DFT results

[DFT-PBEsol] ordered Ti₀.₂₅Zr₀.₇₅S₁.₅Se₀.₅ (R3̄m): V/N = 22.2 Å3/atom
[r2SCAN+rVV10] InTeCl (indium telluride chloride) (C2/m): V/N = 34.4 Å3/atom
[MACE-MPA-0 (machine-learned potential)] BaSrCeFeO₆ (F4̄3m): V/N = 14.6 Å3/atom
[DFT-PBEsol] Mn₃FeNi₄ (P4/mmm): V/N = 11.6 Å3/atom
[PBEsol+D3(BJ)-ATM] MoAg4 (I4/mmm): V/N = 15.7 Å3/atom
[DFT-HSE06] MgSc₂SiO₆ (R3̄): V/N = 9.9 Å3/atom
[WC] LiAlO2 (P63/mmc): V/N = 10.0 Å3/atom [experimental value: LiAlO2 (P41212): volume = 10.52 Å³/atom (diffraction)]
[DFT-r2SCAN] La₂PdAs₂ (P6₃/mmc): V/N = 25.4 Å3/atom
[HSEsol+SOC] HfRh₄Zn₂Si (P4/mmm): V/N = 13.6 Å3/atom
[r2SCAN+D3(BJ)] ordered P₂Te₀.₂₅Se₂.₇₅ (P1): V/N = 25.9 Å3/atom
[PET-MAD-S 1.6 (machine-learned potential)] MgIrLi₂ (F4̄3m): V/N = 14.6 Å3/atom
[DFT-HSE06] BaAuZn2Pb (I4mm): V/N = 25.4 Å3/atom
[HSE06+D3] C₄H₂N₄S₄ (C2/c), P = 1.5 GPa: V/N = 13.5 Å3/atom [experimental value: C4H2N4S4 (C2/c) at ambient pressure: volume = 15.05 Å³/atom (291 K, diffraction)]
[DFT-r2SCAN] CoPd₂ (Immm), (001) in-plane biaxial strain of +0.75%: V/N = 14.0 Å3/atom
[PET-OMAD-S (machine-learned potential)] HfGe2 (Cmcm), -3% uniaxial strain along [100]: V/N = 17.2 Å3/atom [experimental value: unstrained HfGe2 (Cmcm): volume = 18.03 Å³/atom (diffraction)]
[DFT-PBEsol] In₂Al₂BP₅ (Cm): V/N = 20.1 Å3/atom
[DFT-r2SCAN] W₃GaC₂ (P6₃/mmc): V/N = 12.4 Å3/atom
[DFT-PBEsol] NbCoGe (Pnma): V/N = 13.8 Å3/atom
[DFT (LDA)] OsO₂F₄ (P6₁), (0001) in-plane biaxial strain of +1%: V/N = 11.9 Å3/atom
[PET-MAD-S 1.6 (machine-learned potential)] TaPt6Pb (P4/mmm): V/N = 16.6 Å3/atom
[DFT (LDA)] SiSe3 (P21/m): V/N = 22.6 Å3/atom
[DFT-r2SCAN] ordered Mg₀.₃₇₅Zn₀.₆₂₅S₀.₇₅Se₀.₂₅ (P3m1): V/N = 21.4 Å3/atom
[rev-vdW-DF2] SeO₂ (selenium dioxide) (Pmc2₁), P = 1 GPa (remark: doubtful: it relaxed to a cell whose proportions differ from the given one's by over 8%): V/N = 13.7 Å3/atom [experimental value: SeO2 (P42/mbc) at ambient pressure: volume = 14.65 Å³/atom (173 K, diffraction)]
[DFT-r2SCAN] X2-Y2SiO5 (C2/c), +0.5% biaxial strain in the (010) plane: V/N = 13.5 Å3/atom [experimental value: unstrained Y2SiO5 (C2/c): volume = 13.83 Å³/atom (diffraction)]
[PET-OMat-S (machine-learned potential)] MgGeAs2 (I-42d): V/N = 25.6 Å3/atom
[DFT-r2SCAN] RbZnCO₃F (P6̄m2): V/N = 13.3 Å3/atom
[DFT-PBEsol] TiTaCo3Ag (R3m): V/N = 13.4 Å3/atom
[PET-OMat-S (machine-learned potential)] Al₄ZrTi₂O₁₂ (R3̄), -1.5% [112̄0] uniaxial strain: V/N = 10.0 Å3/atom
[DFT-HSE06] NbMo₂Mn₆Si₃ (C2/m): V/N = 11.9 Å3/atom
[r2SCAN+D3(BJ)] C₅H₅BO₄ (P2₁/c), (001) in-plane biaxial strain of -2.4%: V/N = 9.2 Å3/atom [experimental value: unstrained C5H5BO4 (P21/c): volume = 10.04 Å³/atom (100 K, diffraction)]
[GFN1-xTB (tight binding)] SiGeC2 (P3m1), at 2 GPa: V/N = 11.7 Å3/atom
[r2SCAN+D3(BJ)] In₂GaTeSe₂ (Cm), -3% [100] uniaxial strain: V/N = 29.5 Å3/atom